Calculated properties

[DFT (LDA)] ZrGeO4 (zirconium germanate) (space group I-4m2): lattice parameter a = 3.788 Å, lattice constant c = 10.20 Å, mass per unit volume = 5.171 g/cm^3, average nearest-neighbor distance ⟨dNN⟩ = 1.916 Å, min. Zr–1NN distance = 2.011 Å, first-shell Zr bond distance (max.) = 2.168 Å
[DFT-PBEsol] Hf2SnGeO8 (space group Cmmm): lattice parameter a = 6.645 Å, cell parameter along the b axis = 6.703 Å, lattice constant c = 6.245 Å, mass per unit volume = 8.075 g/cm^3, average nearest-neighbor distance ⟨dNN⟩ = 1.978 Å, min. Sn–1NN distance = 2.035 Å
[rev-vdW-DF2] AlB5P6 (space group Amm2): lattice parameter a = 7.064 Å, cell parameter along the b axis = 3.298 Å, lattice constant c = 17.55 Å, mass per unit volume = 2.167 g/cm^3, average nearest-neighbor distance ⟨dNN⟩ = 1.890 Å, min. Al–1NN distance = 2.127 Å
[DFT-PBEsol] Ba2LaTaO6 (space group R-3): lattice parameter a = 6.137 Å, lattice constant c = 14.70 Å, mass per unit volume = 7.175 g/cm^3, average nearest-neighbor distance ⟨dNN⟩ = 2.179 Å
[DFT-PBE] Y2CrSn8 (space group P4/mmm): lattice parameter a = 4.714 Å, lattice constant c = 12.59 Å
[DFT-PBE] delta′-niobium mononitride (space group P63/mmc), (11-20) in-plane biaxial strain of -1%: lattice parameter a = 2.965 Å, lattice constant c = 5.508 Å, mass per unit volume = 8.399 g/cm^3, average nearest-neighbor distance ⟨dNN⟩ = 2.195 Å, min. Nb–1NN distance = 2.195 Å, first-shell Nb bond distance (max.) = 2.206 Å [lab value: unstrained NbN (fcc, Fm-3m): density = 8.47 g/cm³; unstrained NbN (δ (NbN II), hexagonal, P63/mmc): a = 2.968, c = 5.535 Å (X-ray powder diffraction)]
[DFT-PBE] Ho2Sc2Co7Si2 (space group Pbam): lattice parameter a = 6.671 Å, cell parameter along the b axis = 14.07 Å, lattice constant c = 4.081 Å
[DFT-PBEsol] InGa5Sc2N8 (space group P-42m), uniaxial [001] strain of +2%: lattice parameter a = 4.591 Å, lattice constant c = 9.551 Å, mass per unit volume = 5.488 g/cm^3, average nearest-neighbor distance ⟨dNN⟩ = 1.992 Å, min. Ga–1NN distance = 1.966 Å, first-shell Ga bond distance (max.) = 1.971 Å
[DFT (LDA)] protoenstatite (magnesium metasilicate): lattice parameter a = 9.209 Å, cell parameter along the b axis = 8.620 Å, lattice constant c = 5.281 Å, mass per unit volume = 3.181 g/cm^3, average nearest-neighbor distance ⟨dNN⟩ = 1.692 Å, closest interatomic contact involving magnesium = 1.982 Å [lab value: a = 9.25, b = 8.74, c = 5.32 Å (diffraction, on the paper's own axes), density = 3.1 g/cm³ (protoenstatite, theoretical density)]
[DFT-PBEsol] NiAuSn6Bi2 (space group C2), (010) in-plane biaxial strain of -0.75%: lattice parameter a = 6.436 Å, cell parameter along the b axis = 11.83 Å, lattice constant c = 6.417 Å, mass per unit volume = 9.419 g/cm^3, average nearest-neighbor distance ⟨dNN⟩ = 2.731 Å, min. Ni–1NN distance = 2.658 Å
[DFT-PBEsol] TaNbN2 (space group P-6): lattice parameter a = 5.186 Å, lattice constant c = 5.783 Å, mass per unit volume = 11.16 g/cm^3, average nearest-neighbor distance ⟨dNN⟩ = 2.074 Å
[DFT-r2SCAN] SnSiGe2 (space group Pmm2), (010) in-plane biaxial strain of -2%: lattice parameter a = 4.042 Å, cell parameter along the b axis = 4.187 Å, lattice constant c = 17.19 Å, mass per unit volume = 5.003 g/cm^3, average nearest-neighbor distance ⟨dNN⟩ = 2.477 Å, min. Sn–1NN distance = 2.544 Å
[DFT-r2SCAN] Hf3Zr2N5 (space group R-3m), P = 12 GPa: lattice parameter a = 3.167 Å, lattice constant c = 38.94 Å, mass per unit volume = 11.61 g/cm^3, average nearest-neighbor distance ⟨dNN⟩ = 2.220 Å, min. N–1NN distance = 2.194 Å, first-shell N bond distance (max.) = 2.287 Å
[DFT-PBEsol] RhCu (space group P-6m2): lattice parameter a = 2.624 Å, lattice constant c = 4.261 Å, mass per unit volume = 10.88 g/cm^3, average nearest-neighbor distance ⟨dNN⟩ = 2.614 Å, min. Rh–1NN distance = 2.614 Å, first-shell Rh bond distance (max.) = 2.624 Å
[DFT-PBEsol] Cd2HgS3 (space group P3m1): lattice parameter a = 4.133 Å, lattice constant c = 20.23 Å, mass per unit volume = 5.789 g/cm^3, average nearest-neighbor distance ⟨dNN⟩ = 2.527 Å
[DFT-PBEsol] Zr3Al3C5 (space group P63/mmc): lattice parameter a = 3.334 Å, lattice constant c = 27.46 Å, mass per unit volume = 5.209 g/cm^3, average nearest-neighbor distance ⟨dNN⟩ = 2.137 Å [lab value: a = 3.347, c = 27.642 Å (powder, X-ray diffraction), density = 5.02 g/cm³ (ceramic)]
[DFT-PBE] Cs2PbGeI6 (space group P4/mmm), P = 1.5 GPa: lattice parameter a = 6.080 Å, lattice constant c = 12.08 Å, mass per unit volume = 4.859 g/cm^3, average nearest-neighbor distance ⟨dNN⟩ = 3.232 Å
[DFT-PBEsol] Ga7AlN8 (space group P3m1): lattice parameter a = 3.173 Å, lattice constant c = 20.65 Å, mass per unit volume = 5.786 g/cm^3, average nearest-neighbor distance ⟨dNN⟩ = 1.934 Å
[DFT-PBE] Mo3Mn5Ni3Al (space group P3m1): lattice parameter a = 4.725 Å, lattice constant c = 7.615 Å
[DFT-PBEsol] Cs2NaScI6 (space group Fm-3m): lattice parameter a = 11.85 Å, mass per unit volume = 4.369 g/cm^3, average nearest-neighbor distance ⟨dNN⟩ = 3.142 Å [lab value: a = 11.917 Å (single crystal, 298 K, single-crystal X-ray diffraction)]
[DFT-PBE] Ge6SSe2Te3 (space group C2), (001) in-plane biaxial strain of -1%: lattice parameter a = 7.018 Å, cell parameter along the b axis = 12.82 Å, lattice constant c = 7.139 Å, mass per unit volume = 5.559 g/cm^3, average nearest-neighbor distance ⟨dNN⟩ = 2.671 Å, min. Ge–1NN distance = 2.480 Å
[DFT-PBEsol] CoB (cobalt monoboride) (space group Pnma), (001) in-plane biaxial strain of -0.75%: lattice parameter a = 5.040 Å, cell parameter along the b axis = 3.027 Å, lattice constant c = 3.909 Å, mass per unit volume = 7.769 g/cm^3, average nearest-neighbor distance ⟨dNN⟩ = 1.948 Å, min. Co–1NN distance = 2.058 Å [lab value: CoB (Pnma): a = 5.247, b = 3.045, c = 3.954 Å (Guinier powder XRD, on the paper's own axes); unstrained CoB (orthorhombic, Pnma): density = 7.25 g/cm³]
[PBE+D3(BJ)] SnMoS4 (space group Cm): lattice parameter a = 11.40 Å, cell parameter along the b axis = 3.355 Å, lattice constant c = 6.252 Å, mass per unit volume = 4.844 g/cm^3, average nearest-neighbor distance ⟨dNN⟩ = 2.439 Å, conventional unit-cell parameter β = 100.6 deg
[DFT-PBE] K3Cl2Br (space group P-3m1), (0001) in-plane biaxial strain of -1%: lattice parameter a = 5.393 Å, lattice constant c = 7.062 Å, mass per unit volume = 2.503 g/cm^3, average nearest-neighbor distance ⟨dNN⟩ = 3.318 Å, min. Br–1NN distance = 3.375 Å, first-shell Br bond distance (max.) = 3.531 Å